Simulation summary

At the EAM (force field) level, orthorhombic W3Ta5 (Cmm2, #35) shows a frequency of the lowest Γ-point optical mode (negative values denote imaginary frequencies) of 32.70 cm^-1. At the DFT-PBE level, tetragonal TiVO4 (I-4m2, #119) (+2.4% (001) biaxial strain) shows a V/N of 11.5 Å3/atom. At the MACE-MPA-0 (machine-learned potential) level, hexagonal AlIn2GaO6 (P-6m2, #187) (remark: without LO-TO splitting) shows a highest-frequency Γ mode without LO–TO splitting of 685 cm^-1. According to PBEsol+U, PbCrO4 (Pnma) has a V/N of 15.0 Å3/atom. Measurements on it find a volume of 14.40 Å³/atom (diffraction). At the DFT-PBEsol level, tetragonal WGe2 (I4/mmm, #139) (-0.5% (100) biaxial strain) shows a frequency of the lowest Γ-point optical mode (negative values denote imaginary frequencies) of 172.0 cm^-1. According to DFT-PBE, cubic Ba2ZrOsO6 (Fm-3m, #225) (at 1.5 gigapascals) (remark: doubtful: the average over energy may be far from the value at the Fermi level itself, and can even change the other way) has a spin polarization P close to the Fermi level of -64.02 %. At the DFT-r2SCAN level, monoclinic Sc2Cd3SnO8 (Cm, #8) (under uniaxial strain of +2% in the [001] direction) shows a maximum first-shell O–neighbour separation r_max of 2.361 Å and an average Poisson strain of -0.689 %. At the PET-OMat-S (machine-learned potential) level, LiSc2Ga2 (P4/mbm) (+2.4% biaxial strain in the (100) plane) shows a V/N of 19.9 Å3/atom. At the DFT-r2SCAN level, B2 CoGa (Pm-3m) (+3% biaxial strain in the (110) plane) shows a calculated E_gap of 0.00 eV. According to AM05, hexagonal ScAl2N3 (P6_3mc, #186) (fixed GaAl2N3 cell) has a calculated E_gap of 3.13 eV. At the DFT-PBE level, orthorhombic NbRu3O8 (Cmmm, #65) shows an average DOS within approximately ±0.4 eV of the Fermi level of 0.538 states/eV per atom. According to DFT-PBE, trigonal CuZn2O3 (P3m1, #156) has a heat of formation of -1.07 eV per atom. At the MACE-MPA-0 (machine-learned potential) level, orthorhombic Cu2ZnTiS4 (Pmn2_1, #31) shows a heat of formation of -0.75 eV per atom. At the DFT-PBE level, trigonal Cr2WMoN4 (P3m1, #156) (-3.6% (0001) biaxial strain, out-of-plane dimension fixed) (remark: doubtful) shows an average DOS within approximately ±0.4 eV of the Fermi level of 0.531 states/eV per atom. According to DFT-PBEsol, SnGe6Si (R3m) (+1% biaxial strain in the (11-20) plane) has a V/N of 24.2 Å3/atom. According to PBE+SOC, hexagonal TiN (P6_3/mmc, #194) has an average DOS within approximately ±0.2 eV of the Fermi level of 0.544 states/eV per atom. At the DFT-r2SCAN level, BaAl2HfO6 (P4/mmm) shows a calculated E_gap of 2.54 eV. At the PET-OMat-S (machine-learned potential) level, Mn4GeS8 (F-43m) shows a heat of formation of -0.55 eV per atom. At the DFT-PBEsol level, CePt2Si2 (P4/nmm) shows a V/N of 17.2 Å3/atom. At the DFT (LDA) level, hexagonal HfB2 (+0.8% (0001) biaxial strain) shows a frequency of the lowest Γ-point optical mode (negative values denote imaginary frequencies) of 458.2 cm^-1. At the PW91 level, LiMnPO4 (Pnma) shows a net spin moment of 0.71 μB/atom. According to PET-OMat-S (machine-learned potential), rhombohedral CuSbS2 (R-3m, #166) has an arithmetic mean of the Voigt and Reuss shear moduli of 8.76 GPa, a Hill Young's modulus E_H of 25.26 GPa, an elastic tensor component C11 of 94.34 GPa, an elastic tensor component C12 of 67.80 GPa, an elastic tensor component C13 of 58.92 GPa and an elastic tensor component C33 of 95.14 GPa. At the DFT-PBEsol level, orthorhombic NbMnC (Pnc2, #30) (under uniaxial strain of +1.2% in the [001] direction) shows a V/N of 11.7 Å3/atom. At the DFT-PBE level, orthorhombic PtGe (Pnma, #62) (fixed NiGe cell) shows an average DOS within approximately ±0.2 eV of the Fermi level of 0.191 states/eV per atom. According to DFT-PBEsol, hexagonal Y3Ni13B2 (P6/mmm, #191) (+1.5% (0001) biaxial strain, out-of-plane dimension fixed) has an average DOS within approximately ±0.4 eV of the Fermi level of 0.811 states/eV per atom, a spin polarization P close to the Fermi level of -13.16 %, a maximum atom-resolved spin moment of 0.215 μ_B, a strain-induced change in total energy of 6.393 meV/atom and an average in-plane stress (tensile positive) of 5.393 GPa. According to DFT-PBE, orthorhombic GeSiO4 (Fmmm, #69) (at 4 gigapascals) (remark: doubtful) has a m_h* (harmonic average over directions) of 1.664 m_0. According to PBE+U, orthorhombic Pb3Zr2TiO9 (Amm2, #38) has a calculated E_gap of 2.75 eV. At the DFT-PBE level, tetragonal Hf4TiSnSi2O16 (P-4m2, #115) (remark: doubtful: it includes the strain energy of another functional's geometry) shows a heat of formation of -2.90 eV per atom. At the DFT-r2SCAN level, a two-dimensional crystal of Ge3BiSb5Te12 shows an E_vac − E_CBM of 4.15 eV. According to rev-vdW-DF2, hexagonal InScO3 (P6_3/mmc, #194) (+0.75% (0001) biaxial strain) has a calculated min. direct gap of 2.316 eV. According to SCAN, rhombohedral Cr2O3 (R-3c, #167) has a maximum atom-resolved spin moment of 2.721 μ_B. When it is measured, the ordered moment is 2.48 μB (for Cr, by spherical neutron polarimetry). According to GW (G0W0@PBE), tetragonal YOI (P4/nmm, #129) (fixed BiOI cell) has a calculated min. direct gap of 5.065 eV.